First-principles data

| formula | symmetry | case | theory | remark | result | experiment |
|---|---|---|---|---|---|---|
| trilithium vanadate (Li3VO4) | C2/m, no. 12 | keeping the Li3NbO4 lattice | r²SCAN | - | calculated electronic band gap 1.50 eV | unstrained Li3VO4 (Pmn21): optical gap 3.87 eV (single crystal, UV-visible transmission edge) |
| HfVRuNi | P4mm | - | SevenNet-l3i5 (machine-learned potential) | without LO-TO splitting | maximum zone-center phonon frequency (no LO-TO splitting) 262 cm-1 | - |